PBE predicts that rock-salt BaS (Fm-3m) has a hole effective mass (harmonic mean over directions) of 0.581 m₀.
mBJ gives GaScYN₃ (#156) a hole effective mass (harmonic mean over directions) of 0.850 m₀.
rSCAN gives ordered K₀.₇₅Li₀.₂₅I (#221) a hole effective mass (harmonic mean over directions) of 0.948 m₀.
AM05 gives LiPN2 (I-42d) (+1% uniaxial strain along [100]) (remark: doubtful) a hole effective mass (harmonic mean over directions) of 1.185 m₀.
mBJ gives HgNa₂Se₂ (#139) (remark: doubtful) a hole effective mass (harmonic mean over directions) of 1.203 m₀.
r2SCAN+SOC gives antifluorite Li₂Se (at 4 GPa) a hole effective mass (harmonic mean over directions) of 0.568 m₀.
PBEsol gives MgTe (#216) a hole effective mass (harmonic mean over directions) of 0.403 m₀.
TASK gives Sc2AlN3 (I4/mmm) (+3% uniaxial strain along [001]) a hole effective mass (harmonic mean over directions) of 0.357 m₀.
r2SCAN gives B₆P (#166) (remark: doubtful) a hole effective mass (harmonic mean over directions) of 0.584 m₀.
PBE+D4 gives rock-salt CaS (+1% uniaxial strain along [001]) a hole effective mass (harmonic mean over directions) of 0.496 m₀, a strain energy of 0.820 meV/atom and a uniaxial stress σ (positive in tension) of 1.234 GPa.
PBEsol gives beta-SrCN₂ (+1.6% biaxial strain in the (0001) plane) a hole effective mass (harmonic mean over directions) of 0.871 m₀, a strain energy of 2.177 meV/atom and a mean in-plane stress (negative in compression) of 1.384 GPa.
r2SCAN gives zinc-blende ZnO (+2.4% uniaxial strain along [110], other dimensions held) a hole effective mass (harmonic mean over directions) of 0.493 m₀, a strain energy of 4.616 meV/atom and a uniaxial stress σ (positive in tension) of 5.173 GPa. Measurements on unstrained ZnO (P63mc) find a hole mass of 0.59 m_e (overall value).
PBE predicts that rock-salt RbF (#225) (at 2 GPa) (remark: doubtful) has a hole effective mass (harmonic mean over directions) of 2.402 m₀.
PBE+D3 gives ordered Ge₀.₅Si₀.₅C (#187) (-1% uniaxial strain along [1-100]) a hole effective mass (harmonic mean over directions) of 0.552 m₀, a strain energy of 2.032 meV/atom and a uniaxial stress σ (positive in tension) of -4.117 GPa.
LDA predicts that AlIn₂ScN₄ (#65) (remark: doubtful) has a hole effective mass (harmonic mean over directions) of 0.572 m₀.
PBE predicts that ordered AlP₀.₅Sb₀.₅ (#115) has a hole effective mass (harmonic mean over directions) of 0.233 m₀.
rSCAN predicts that ZnBeS₂ (#156) (-2% uniaxial strain along [0001]) has a hole effective mass (harmonic mean over directions) of 0.596 m₀, a strain energy of 3.985 meV/atom and a uniaxial stress σ (positive in tension) of -3.646 GPa.
LDA predicts that BAlP₂ (#115) has a hole effective mass (harmonic mean over directions) of 0.316 m₀.
LDA predicts that NaInO2 (R-3m) has a hole effective mass (harmonic mean over directions) of 1.308 m₀.
GLLB-SC predicts that half-Heusler SnPdTi (#216) has a hole effective mass (harmonic mean over directions) of 0.653 m₀.
r2SCAN gives Mg₂GeO₄ (#227) a hole effective mass (harmonic mean over directions) of 0.977 m₀.
PBE predicts that β-cristobalite SiO2 (I-42d) (+2% uniaxial strain along [001], other dimensions held) has a hole effective mass (harmonic mean over directions) of 3.011 m₀.
PBE gives wurtzite ZnS (P63mc) (-3% biaxial strain in the (0001) plane) a hole effective mass (harmonic mean over directions) of 0.450 m₀. When unstrained ZnS (P63mc) is measured, the hole mass is 1.4 m_e (along c, top).
PBEsol predicts that greenockite (CdS) has a hole effective mass (harmonic mean over directions) of 0.317 m₀. As measured, CdS (P63mc) has a hole mass of 0.8 m_e (wurtzite).
RPBE predicts that ordered AlAs₀.₅Sb₀.₅ (#115) (at 4 GPa) has a hole effective mass (harmonic mean over directions) of 0.224 m₀.
PBEsol gives InAlN2 (R3m) (+1.5% biaxial strain in the (0001) plane) a hole effective mass (harmonic mean over directions) of 0.325 m₀, a G_VRH of 74.34 GPa, a polycrystalline Young's modulus (Hill) of 191.0 GPa, an elastic modulus C11 of 258.9 GPa and an elastic modulus C12 of 87.83 GPa.
PBE gives ZrSiC₂ (#186) a hole effective mass (harmonic mean over directions) of 0.721 m₀.
LDA predicts that zinc-blende SiC (+3% biaxial strain in the (110) plane) has a hole effective mass (harmonic mean over directions) of 0.520 m₀, a strain energy of 31.66 meV/atom and a mean in-plane stress (negative in compression) of 15.96 GPa. Experiment gives unstrained SiC (3C, F-43m) a hole mass of 0.45 m_e.
mBJ gives Zn₂HgSe₂Te (#156) a hole effective mass (harmonic mean over directions) of 0.281 m₀.
PBE predicts that LiI (Fm-3m) (+1.5% biaxial strain in the (001) plane, other dimensions held) has a hole effective mass (harmonic mean over directions) of 0.826 m₀.
LDA (VWN) predicts that Li3Sb (Fm-3m) has a hole effective mass (harmonic mean over directions) of 0.283 m₀.
LDA gives AlBN2 (P-4m2) (+1.5% shear strain between [001] and [100]) (remark: doubtful) a hole effective mass (harmonic mean over directions) of 0.922 m₀.